First-principles data

Compound & Space group & Case & Method & Remark & Result & experiment \\
\hline
Mn$_{2}$Co$_{4}$AlSi (manganese cobalt aluminum silicide) & R$\bar{3}$m & - & DFT (r2SCAN) & - & polycrystalline transverse sound velocity 4.125 km s⁻¹; elastic Debye temperature θ$_{D}$ 611.8 K & - \\
MgZn4STe4 & I-4m2 & +4.5% uniaxial strain along [110], other dimensions held & hybrid DFT (HSE06) & - & computed bandgap 2.0 eV & - \\
hcp hafnium & P6$_{3}$/mmc & - & WC+SOC & - & density of states N(E) averaged over approximately E$_{F}$ ± 0.2 eV 0.865 states/eV per atom; Fermi velocity averaged over the Fermi surface 3.344 10⁵ m/s & - \\
TaMnSe$_{5}$ (tantalum manganese selenide) & P2$_{1}$/m & AFM, alternating (010) planes & vdW-DF-cx & - & total magnetic moment per atom 0.0 Bohr magnetons per atom & - \\
SnPbMg2Se2Te2 & P3m1 & -3% biaxial strain in the (0001) plane, other dimensions held & PET-OMAD-S (machine-learned potential) & - & strain-induced change in total energy 13.01 meV per atom; mean biaxial stress (tension positive) -2.355 GPa & - \\
InB$_{3}$N$_{3}$Sb & Cm & - & HSE12s & doubtful: it relaxed to a cell whose proportions differ from the given one's by over 8% & density of states N(E) averaged over approximately E$_{F}$ ± 0.2 eV 0.180 states/eV per atom & - \\
ordered CdS$_{0.4}$Se$_{0.6}$ & I4/mmm & - & DFT-PBEsol & - & heat of formation -0.5 eV atom⁻¹ & - \\
Sc$_{4}$CoPd$_{2}$Zn intermetallic & R$\bar{3}$m & - & hybrid DFT (HSE06) & - & bulk modulus B$_{0}$ 106 GPa & - \\
AuIn4P2 & C2/m & - & DFT-PBEsol & - & heat of formation 0.0 eV atom⁻¹ & - \\
ZrV$_{2}$Ti$_{3}$Ge$_{2}$Si & Amm2 & - & DFT-PBEsol & - & computed bandgap 0.0 eV & - \\
NbAuMg intermetallic & P6$_{3}$/mmc & - & DFT-PBEsol & - & atomic volume 17 Å^3/atom & - \\
Co$_{3}$Ni$_{2}$ intermetallic & P4/mmm & - & MEAM (force field) & - & VRH shear modulus G 92.85 GPa; VRH Young's modulus 241.8 GPa; C$_{11}$ 337.9 GPa; C$_{12}$ 108.1 GPa; C$_{13}$ 163.9 GPa; C$_{33}$ 286.6 GPa & - \\
Sc2Co4SnGe & P4/nmm & - & DFT (r2SCAN) & - & density of states N(E) averaged over approximately E$_{F}$ ± 0.4 eV 0.481 states/eV per atom; spin polarisation of the electronic states near the Fermi level 20.24 %; VRH shear modulus G 84.62 GPa; VRH Young's modulus 214.1 GPa; C$_{11}$ 270.0 GPa; C$_{12}$ 78.35 GPa & - \\
CaNi5Se6 & C2/m & - & DFT (r2SCAN) & - & density of states N(E) averaged over approximately E$_{F}$ ± 0.4 eV 0.531 states/eV per atom & - \\
WAlO$_{4}$ (tungsten aluminum oxide) & C2/m & - & DFT-PBEsol & doubtful & average electron effective mass 3.38 mₑ & - \\
NaYSSe & R3m & - & DFT-PBEsol & - & lowest q = 0 optical phonon frequency ν$_{opt}$ (minus sign if imaginary) 124.2 cm^-1 & - \\
Al6PAs2Sb3 & Cm & - & DFT-PBEsol & doubtful: it relaxed to a cell whose proportions differ from the given one's by over 8% & average electron effective mass 0.13 mₑ & - \\
CN$_{2}$OSe$_{2}$ & P2$_{1}$2$_{1}$2$_{1}$ & - & rev-vdW-DF2 & - & computed minimum direct band gap 1.398 eV & - \\
carbon dioxide & P6$_{2}$22 & - & DFT (LDA) & doubtful & m$_{h}$* (harmonic average over directions) 1.699 mₑ & - \\
Ba$_{3}$La$_{6}$CoCu$_{2}$ intermetallic & P$\bar{3}$1m & - & MACE-MPA-0 (machine-learned potential) & - & heat of formation 0.0 eV atom⁻¹ & - \\
Bi$_{2}$Si$_{3}$O$_{9}$ & P6$_{3}$/m & - & rev-vdW-DF2 & - & m$_{h}$* (harmonic average over directions) 2.001 mₑ & - \\
Ti3Ru5Al4 & Pmm2 & - & DFT-PBEsol & - & heat of formation -0.6 eV atom⁻¹ & - \\
C$_{14}$H$_{22}$Cl$_{2}$Cu$_{2}$N$_{4}$O$_{2}$ & P$\bar{1}$ & under an applied pressure of 2 GPa & r2SCAN+D3(BJ) & - & longest N–neighbour distance in the first coordination sphere 1.444 Å; ΔV/V$_{0}$ -10.09 % & - \\
TaRh & P4/nmm & - & PBEsol+DMFT & - & highest long-lived on-site d-electron moment in the paramagnetic (PM) phase 0.066 μB; largest instantaneous d-electron local moment 1.244 μB; effective mass enhancement 1.071 & - \\
Fe7Pt2Pd5 & P4/mmm & - & PET-OMat-S (machine-learned potential) & - & atomic volume 14 Å^3/atom & - \\
Mg4Li3Ge & R-3m & on the lattice of Mg4Ag3Ge & rMS-RPBEl & - & density of states N(E) averaged over approximately E$_{F}$ ± 0.2 eV 0.338 states/eV per atom & - \\
Nb & Im-3m & -1.6% biaxial strain in the (110) plane & DFT (r2SCAN) & - & density of states N(E) averaged over approximately E$_{F}$ ± 0.2 eV 1.471 states/eV per atom; Fermi velocity averaged over the Fermi surface 5.733 10⁵ m/s; strain-induced change in total energy 3.818 meV per atom; mean biaxial stress (tension positive) -2.231 GPa & - \\
UAsTe & P4/nmm & - & HISS & - & density of states N(E) averaged over approximately E$_{F}$ ± 0.2 eV 0.251 states/eV per atom; spin polarisation of the electronic states near the Fermi level 23.36 %; highest spin moment of any atom 2.013 μB & UAsTe (I4/mmm): ordered moment 1.59 μB (for U, 4.2 K, neutron powder diffraction) \\
Au4Ag2Bi3 & C2/m & - & PET-OMAD-S (machine-learned potential) & - & VRH shear modulus G 15.23 GPa; VRH Young's modulus 43.23 GPa; Poisson's ratio (Voigt–Reuss–Hill average) 0.419; aggregate compressional wave velocity V$_{P}$ 2.787 km s⁻¹; polycrystalline transverse sound velocity 1.041 km s⁻¹; elastic Debye temperature θ$_{D}$ 126.7 K & - \\
Ba$_{3}$NiRu$_{2}$Ir$_{3}$As$_{6}$ & F222 & -1.2% equibiaxial strain in (100) & DFT (r2SCAN) & - & cell parameter a 5.870 Å; lattice constant b 12.61 Å; unit-cell edge length c 17.05 Å; crystallographic density D$_{x}$ 8.947 g/cm3; mean NN distance 2.605 Å; shortest bond length from Ir to its first coordination sphere 2.410 Å & - \\
NaInHfF$_{6}$ (sodium indium hafnium fluoride) & P312 & biaxially strained by +3% in the (10$\bar{1}$0) plane, cell otherwise fixed & hybrid DFT (HSE06) & doubtful & m$_{h}$* (harmonic average over directions) 2.063 mₑ & - \\
Ga$_{3}$BiTe$_{2}$ (gallium bismuth telluride) & I4/mmm & - & AM05 & - & computed bandgap 0.0 eV & - \\